Calculated properties

We ran PBEsol on a neutral native Ge interstitial in ordered Sn0.0625Ge0.0625Si0.875 (P-42m, #111) (32-atom cell) and found that its largest shift of a host atom is 0.175 Å.

When the neutral S vacancy (next to 3 Hg and 1 Mg) in ordered Mg0.5Hg0.5S (R3m, #160) (28-atom cell) is calculated with vdW-DF-C09, the calculated widest gap near the Fermi level is 1.490 eV and the calculated gap between filled and empty levels is 1.490 eV.

We ran r2SCAN+rVV10 on a sheet of HfZr3Se8 (P-3m1) (2 layers) and found that its ionization energy is 5.84 eV.

When substitutional Ga on the Sc site in rock-salt scandium mononitride (1 in 16) is calculated with PBE, the substitution energy is 4.35 eV.

When a sheet of WMoTe4 (Pmmn) (1 layer) is calculated with r²SCAN, the electron affinity is 3.69 eV.

We ran HSE06@PBE on a neutral Na-on-Rb antisite in RbNaH2O2 (Pm) (48-atom cell) and found that its calculated widest gap near the Fermi level is 4.245 eV and its calculated gap between filled and empty levels is 4.245 eV.

We ran PBEsol on substitutional N on the O site (next to 6 Mg) in ordered Mg0.75Cd0.125Zn0.125O (P4/mmm, #123) (1 in 16) and found that its substitution energy is 5.41 eV.

We ran PBEsol on a neutral native Ir interstitial in Mo3IrCuAl3 (P3m1, #156) (32-atom cell, from the pure elements) and found that its formation energy is -2.18 eV.

We ran LDA on SnPbSi3Ge5 (P1) (remark: doubtful: it includes the strain energy of another functional's geometry) and found that its formation energy is 0.09 eV/atom.

We ran RPBE on Ga substituting for Si (site 2 of 2) in PtPdSi2 (Pmn21) (12.5% Ga) and found that its density of states within about 0.4 eV of the Fermi level is 0.232 states/eV per atom.

We ran PBE on a neutral Hg antisite on the Sb site in KHgSb (P63/mmc, #194) (24-atom cell, from the pure elements) (remark: doubtful) and found that its formation energy is 0.67 eV.

When a sheet of Be2PI (R3m) (1 layer) is calculated with PBE+D3(BJ), the mean distance to the nearest neighbour is 2.173 Å, the height between the outermost atoms is 3.353 Å and the lattice constant a is 3.706 Å.

When Ir2PdNiSi4 (Pm, #6) is calculated with PBEsol, the formation energy is -0.68 eV/atom.

We ran PET-OMAD-S (machine-learned potential) on ZrTa3C4 (Pm-3m, #221) and found that its bulk modulus is 283 GPa.

We ran PBEsol on substitutional Cd on the Al site (site 3 of 4) in ordered Sc0.25Ga0.25Al0.5N (Pmm2, #25) (25% Cd) and found that its lattice constant a is 4.299 Å, its lattice constant b is 4.311 Å, its lattice constant c is 8.657 Å, its mean distance from the doped site to its 6 nearest neighbours is 2.239 Å and its change in volume per atom is 6.433 %.

When Cd3STe2(100) (I-4m2, #119) (4.5 Å film) is calculated with LDA, the ionization energy is 5.54 eV.

When Sc2MnS3 (Immm, #71) is calculated with PET-OMat-S (machine-learned potential) (remark: not the ground state), the bulk modulus is 105 GPa.

We ran PBE on the (101) surface of CoNiSi4 (P4/mmm) (9.2 Å film) (remark: doubtful: it includes the strain energy of another functional's geometry) and found that its surface energy is 1.25 J/m2.

When Cd5ZnS2Se4 (P3m1) is calculated with PBE, the calculated widest gap near the Fermi level is 0.652 eV and the calculated gap between filled and empty levels is 0.652 eV.

We ran r²SCAN on TiTaRu2(110) (P4/mmm, #123) (6.5 Å film) and found that its work function is 4.63 eV.

When ordered In0.5Ga0.5S (R3m, #160) is calculated with HSE06@PBE, the calculated band gap is 1.57 eV.

When substitutional Sb on the Te site (next to 3 Ta) in TaWTe4 (P-6m2, #187) (25% Sb) is calculated with PBE (remark: doubtful: the average over energy may be far from the value at the Fermi level itself, and can even change the other way), the density of states within about 0.4 eV of the Fermi level is 0.431 states/eV per atom.

When the (001) surface of LiNbO3 (C2/c) (14.7 Å film) is calculated with WC, the ionization energy is 5.94 eV.

We ran rigid-ion Morse (force field) on α-quartz GeO2 (P3221) and found that its volume is 16.6 Å³/atom. When it is measured, the volume is 13.54 Å³/atom (298 K, diffraction).